formula & symmetry & case & method & remark & result & observed \\
\hline
GeSi11C2 & R3m & -2.4% uniaxial strain along [0001] & r2SCAN+rVV10 & - & volume 17.1 Å³ per atom & - \\
orthorhombic AlBa$_2$InO$_5$ & Fmm2 & - & r2SCAN+D3(BJ) & - & volume 15.3 Å³ per atom & AlBa2InO5 (P63/mmc): volume = 15.78 Å³/atom (diffraction) \\
orthorhombic Ca$_2$Ni$_2$Zn & Immm & under biaxial strain of -0.8% in the (100) plane & r2SCAN meta-GGA & - & longest distance from Zn to its first shell of neighbours 2.467 Å; strain normal to the (100) plane 0.729 % & - \\
cubic NiV & Pm-3m & keeping the MoV lattice & DFT (PBEsol) & - & magnetic moment 0.98 μB per atom & - \\
orthorhombic PtRh$_3$ & Cmmm & - & r2SCAN meta-GGA & - & electron-phonon coupling constant λ 0.449; electrons' mean free path at 300 K 5.855 nm & - \\
tetragonal MgO$_3$Zn$_2$ & I4/mmm & pressure: 1.5 GPa & BLYP+D3(BJ) & - & volume 9.7 Å³ per atom & - \\
tetragonal Al$_2$CaNiZn & I4mm & keeping the SrNiZnAl$_2$ lattice & r2SCAN meta-GGA & - & density of states within about 0.2 eV of the Fermi level 0.560 states/eV per atom & - \\
ZrAuAl2 & P4/mmm & - & HSE06 hybrid DFT & - & volume 17.4 Å³ per atom & - \\
orthorhombic CNTaTi & Imm2 & - & DFT (PBEsol) & - & density of states within about 0.2 eV of the Fermi level 0.624 states/eV per atom; mean Fermi velocity 2.314 10⁵ m/s; shear modulus (Hill average) 164.1 GPa; Young's modulus (Hill average) 413.2 GPa; Drude plasma energy (mean over directions) 3.225 eV; resistivity times mean free path, ρλ (mean over directions) 13.14 10⁻¹⁶ Ω m² & - \\
trigonal HfO$_6$Pt$_2$ & P-31m & - & BLYP & without LO-TO splitting & highest zone-center phonon 696 cm⁻¹ & - \\
monoclinic ordered GaInTe$_{2.5}$Se$_{0.5}$ & Cm & - & r2SCAN+D3(BJ) & - & mean distance from the In site to its 6 nearest neighbours 2.941 Å & - \\
rhombohedral CaIr$_3$RhY & R3m & - & WC & - & density of states within about 0.4 eV of the Fermi level 0.787 states/eV per atom & - \\
monoclinic HfMg$_2$OS$_3$ & Cm & - & HSE12s & - & calculated band gap 3.44 eV & - \\
Cs2KCdF6 & C2/m & - & DFT (PBEsol) & without LO-TO splitting & highest zone-center phonon 413 cm⁻¹ & - \\
trigonal MoSe$_6$SnTa & P3m1 & - & rVV10 & - & volume 23.7 Å³ per atom & - \\
tetragonal CdCu$_2$GeS$_4$ & I-42m & - & r2SCAN meta-GGA & - & formation energy -0.54 eV per atom & - \\
orthorhombic F$_7$KLuY & Amm2 & - & DFT (PBEsol) & - & lowest optical phonon at the zone centre (negative if imaginary) 11.67 cm⁻¹; mean electronic relative permittivity 2.196; long-wavelength refractive index (mean over directions) 1.482 & - \\
Li2Ba2ZrS5 & C2/m & - & DFT (PBEsol) & doubtful & mean electronic relative permittivity 6.245; long-wavelength refractive index (mean over directions) 2.499 & - \\
tetragonal MoTa$_3$W$_2$ & P4/mmm & - & HSE03 & - & calculated band gap 0.00 eV & - \\
orthorhombic N$_2$Ru$_2$TiV & Imm2 & - & DFT (PBEsol) & - & formation energy -0.61 eV per atom & - \\
rhombohedral ordered Ge$_{0.125}$Si$_{0.875}$ & R3m & - & DFT (PBEsol) & - & volume 20.3 Å³ per atom & - \\
Lu2SbO2 & I4/mmm & - & HSE06 hybrid DFT & - & volume 18.6 Å³ per atom & - \\
orthorhombic ordered Cd$_{0.75}$Zn$_{0.25}$Te$_{0.25}$S$_{0.75}$ & Pmm2 & - & rSCAN & - & hole mass (harmonic mean over directions) 0.302 m_e & - \\
tetragonal CoKO$_2$ & P4/nmm & - & r2SCAN meta-GGA & not the ground state & largest spin moment on one atom 2.802 μB & - \\
MgHgZnTe3 & Pmm2 & - & PET-OMat-S (machine-learned potential) & without LO-TO splitting & highest zone-center phonon 279 cm⁻¹ & - \\
TaIr2Cu & P4/mmm & - & r2SCAN meta-GGA & - & resistivity from phonons at 300 K (in the basal plane) 10.33 μΩ cm; resistivity from phonons at 300 K (along c) 12.85 μΩ cm; electron-phonon coupling constant λ 0.141; electrons' mean free path at 300 K 27.53 nm & - \\
tetragonal CuMoV$_2$ & P4/mmm & - & DFT (PBEsol) & - & elastic constant C13 188.3 GPa; elastic constant C33 283.8 GPa; elastic constant C44 119.2 GPa; Poisson's ratio (Hill average) 0.328; longitudinal speed of sound in a polycrystal 6.274 km/s; transverse speed of sound in a polycrystal 3.175 km/s & - \\
LuScAs2O8 & I-4m2 & - & MACE-MPA-0 (machine-learned potential) & without LO-TO splitting & highest zone-center phonon 867 cm⁻¹ & - \\
hcp Ni & P63/mmc & - & HSE06 hybrid DFT & doubtful: the run may have ended in a false, metastable or unconverged electronic or spin state & lowest optical phonon at the zone centre (negative if imaginary) 133.0 cm⁻¹ & - \\
orthorhombic ordered SnSe$_{0.25}$Te$_{0.75}$ & Pmmm & - & vdW-DF3-opt2 & - & volume 30.9 Å³ per atom & - \\
W2SeSTe2 & P1 & - & PET-OMAD-S+D3(BJ) (machine-learned potential) & - & formation energy -0.40 eV per atom & - \\
Pt4Pd4ZnAg & C2/m & - & r2SCAN+SOC & doubtful: it includes the strain energy of another functional's geometry & energy of mixing from Pt2Pd2Zn and Pt2Pd2Ag in the Immm structure 1.536 meV/atom & - \\